GGA-PBEsol predicts that rhombohedral ordered Ba0.5Sr0.5I0.5Cl1.5 (R3m) has a theoretical band gap of 4.76 eV.
HSE gives Cu2CdSiSTe2Se (Cm) a theoretical band gap of 1.26 eV.
HSE predicts that Zr6Al2GaC3 (C2/m) (-3% biaxial strain in the (001) plane) has a theoretical band gap of 0.00 eV.
GGA-PBEsol gives TlK4CuO2S (P4/mmm) a theoretical band gap of 1.26 eV.
HSE predicts that tetragonal PrOF (P4/nmm) (remark: doubtful) has a theoretical band gap of 2.77 eV.
rMS-RPBEl gives orthorhombic Be2PN3 (Cmc2_1) (ε_[001] = +0.75%, uniaxial) a theoretical band gap of 5.22 eV.
vdW-DF-C09 gives α-SrSiO3 (C2/c) ((100) plane strained biaxially by +1.6%) a theoretical band gap of 4.57 eV.
HSE06+D3(BJ) gives trigonal WSSe (P-3m1) ((0001) plane strained biaxially by -0.8%) a theoretical band gap of 1.40 eV. Experiment gives WSSe (P3m1) an optical gap of 1.9 eV (film, 1 layer, 0 K, photoluminescence).
HSE gives monoclinic ordered Sn0.25Ge0.75O2 (P2/m) a theoretical band gap of 3.30 eV.
HSE predicts that triclinic RbSnInBr5Cl (P1) (remark: doubtful: the cells may differ in a second way, such as a distortion that only some of them made, so their differences needn't come from the stated change) has a theoretical band gap of 3.20 eV.
M08-HX gives Mg2PbSnSe4 (P2/m) (on the lattice of Mg2PbSnS4) a theoretical band gap of 2.27 eV.
HSE predicts that tetragonal BaMgAsF (P4/nmm) has a theoretical band gap of 2.21 eV.
MS-B86bl gives rhombohedral InGaZnO4 (R3m) a theoretical band gap of 1.45 eV. When InGaZnO4 (R-3m) is measured, the band gap is 3.5 eV (single crystal).
r²SCAN predicts that alpha-V2O5 (Pmmn) (-1% biaxial strain in the (001) plane) has a theoretical band gap of 2.32 eV. As measured, unstrained V2O5 (Pmmn) has a band gap of 2.17 eV.
HSE03 predicts that orthorhombic Ta5Pd (Cmmm) has a theoretical band gap of 0.00 eV.
r2SCAN0 predicts that rhombohedral Sc2YAl2N5 (R3m) has a theoretical band gap of 2.15 eV.
GGA-PBEsol gives tetragonal Zn3S2Se (I-4m2) (-1.5% biaxial strain in (100), no Poisson relaxation) a theoretical band gap of 1.79 eV.
r²SCAN predicts that rhombohedral ordered Cd0.75Hg0.25Te (R3m) (ε_[1-100] = +2.25%, uniaxial) has a theoretical band gap of 0.44 eV. Experiment gives Cd0.75Hg0.25Te (alloy, F-43m) an optical gap of 1.03 eV (film, electrodeposited, annealed at 300 C, optical absorption).
r2SCAN50 predicts that rhombohedral ordered CdS0.75Se0.125Te0.125 (R3m) (ε_[0001] = +2%, uniaxial) has a theoretical band gap of 2.69 eV.
HSE predicts that tetragonal LiYOS (P4/nmm) has a theoretical band gap of 4.08 eV.
DFT-LDA predicts that BeCuAgGeSe4 (I-4) has a theoretical band gap of 0.00 eV.
HSE predicts that HP-Bi2O3 ((0001) plane strained biaxially by -1.6%) has a theoretical band gap of 2.70 eV. In experiments on unstrained Bi2O3 (P21/c), the band gap is 2.8 eV (approximate).
HSE gives rhombohedral Sc2MgS4 (R3m) a theoretical band gap of 1.82 eV. In experiments on Sc2MgS4 (Fd-3m), the band gap is 3.0 eV (powder, 300 K, optical).
HSE predicts that rhombohedral ordered In0.2Al0.8As0.2Sb0.8 (R3m) (ε_[11-20] = -1.5%, uniaxial) has a theoretical band gap of 0.47 eV.